{"compound": "CsCl-type MnZn", "system": "-1.6% biaxial strain in the (001) plane", "method": "r2SCAN", "density of states N(E) averaged over approximately EF ± 0.4 eV [states/eV per atom]": 0.391, "largest single-site spin moment (m_max) [Bohr magnetons]": 3.819, "strain energy [meV/atom]": 0.063, "mean in-plane stress σ∥ (positive = tensile) [GPa]": -0.210, "observed": "unstrained Mn0.50Zn0.50 (alloy, β1, CsCl type, Pm-3m): ordered moment = 3.4 μB (for Mn, canted, total Mn moment, neutron diffraction)"}
{"compound": "wurtzite copper(I) iodide", "system": "+1.6% uniaxial strain along [0001]", "method": "WC", "volume [Å^3/atom]": 27, "observed": "unstrained CuI (P63mc): volume = 28.51 Å³/atom (diffraction)"}
{"compound": "Sr3O2Se", "space_group": "I4/mmm", "method": "PBEsol", "remark": "without LO-TO splitting", "ω_max(Γ) [cm-1]": 341}
{"compound": "Y2HfTiO7", "space_group": "Cm", "method": "PBE", "average electron effective mass [m_0]": 2.39}
{"compound": "Li2CO3", "space_group": "C2/m", "method": "PBE", "volume [Å^3/atom]": 9, "observed": "Li2CO3 (C2/c): volume = 9.74 Å³/atom (diffraction)"}
{"compound": "orthorhombic gold(III) selenide", "space_group": "Fdd2, orthorhombic", "method": "PBE", "remark": "doubtful", "G_Hill [GPa]": 12.54, "Hill Young's modulus EH [GPa]": 33.56, "Poisson's ratio from the Hill-averaged bulk and shear moduli": 0.338, "isotropic aggregate VP [km s⁻¹]": 2.446, "aggregate shear-wave velocity VS [km s⁻¹]": 1.210, "Debye characteristic temperature from elastic data [K]": 139.3}
{"compound": "trigonal ordered Cd0.25Mg0.75S", "space_group": "P3m1, trigonal", "method": "PET-MAD-S 1.6 (machine-learned potential)", "volume [Å^3/atom]": 23}
{"compound": "hexagonal tungsten mononitride", "space_group": "P6_3/mmc, hexagonal", "method": "PBE", "density of states N(E) averaged over approximately EF ± 0.2 eV [states/eV per atom]": 0.404, "average electron speed at the Fermi level [10⁵ m/s]": 7.988}
{"compound": "Sb2Se2Te", "space_group": "R3m", "system": "+3% biaxial strain in the (0001) plane", "method": "PET-MAD-S 1.6+D3(BJ) (machine-learned potential)", "lowest zone-center optical phonon frequency (negative if imaginary) [cm-1]": 45.12}
{"compound": "trigonal ScGa3Al2N6", "space_group": "P3m1, trigonal", "method": "HSE06+D3(BJ)-ATM", "theoretical bandgap energy [eV]": 3.9}
{"compound": "wurtzite aluminum phosphide", "space_group": "P6_3mc, hexagonal", "system": "+1% biaxial strain in the (0001) plane", "method": "GFN1-xTB (tight binding)", "volume [Å^3/atom]": 22}
{"compound": "orthorhombic TaNbW2S8", "space_group": "Cmmm, orthorhombic", "system": "+4.5% shear strain between [001] and [100]", "method": "GFN1-xTB (tight binding)", "theoretical bandgap energy [eV]": 0.0}